DFT results

[r2SCAN meta-GGA] half-Heusler ScPtSb: calculated smallest direct gap = 1.043 eV
[SevenNet-l3i5 (machine-learned potential)] FeN [No. 225] (remark: not the ground state): volume = 8.5 Å³/atom [experiment: FeN (F-43m): volume = 9.99 Å³/atom (diffraction)]
[SCC-DFTB (tight binding)] Si [Ia-3], +3% biaxial strain in the (001) plane: volume = 19.3 Å³/atom [experiment: unstrained Si (Ia-3): volume = 18.26 Å³/atom (diffraction)]
[PBE0@PBE] LaLuSi2O7 [No. 5], shear strain of +4.5% between the [100] and [010] directions: calculated smallest direct gap = 7.527 eV
[PBE+D3(BJ)] WNbS2Se2 [No. 187]: formation energy = -0.85 eV/atom
[WC] SbFeNi2O6 [R3]: magnetic moment = 0.50 μB/atom
[MACE-MPA-0 (machine-learned potential)] Ag4InBi [No. 187]: volume = 21.6 Å³/atom
[PET-MAD-S 1.6 (machine-learned potential)] YSc2As3 [P4/mmm]: shear modulus (Hill average) = 60.03 GPa, Young's modulus (Hill average) = 145.7 GPa, elastic constant C11 = 159.7 GPa, elastic constant C12 = 59.25 GPa, elastic constant C13 = 33.77 GPa, elastic constant C33 = 189.5 GPa
[DFT (PBE)] In2AlP2Sb [No. 119], +0.75% isotropic strain within the (001) plane: volume = 27.4 Å³/atom
[DFT (PBE)] MgIn3 [P4/mmm], started as P4/mmm: volume = 25.7 Å³/atom
[r2SCAN meta-GGA] TaNb3C4 [R-3m]: density = 9.394 g/cm³, mean distance to the nearest neighbour = 2.233 Å, lattice constant a = 3.164 Å, lattice constant c = 31.05 Å, mean distance from the C site to its 6 nearest neighbours = 2.239 Å
[PBEsol+D3(BJ)] H2SeO3 [No. 1], pressure: 4 GPa: electron effective mass = 0.84 m_e
[WC] Cs2CuAsBr6 [No. 123] (remark: doubtful): density of states within about 0.2 eV of the Fermi level = 0.181 states/eV per atom
[DFT (PBE)] Pb2SeTe [No. 166]: volume = 33.0 Å³/atom
[rVV10] Hf3ZrS8 [No. 164], at the lattice parameters of Hf3TiS8: lowest optical phonon at the zone centre (negative if imaginary) = 18.72 cm⁻¹
[DFT-LDA] MgCd5S3Se3 [No. 156] (remark: doubtful: it includes the strain energy of another functional's geometry): formation energy = -0.69 eV/atom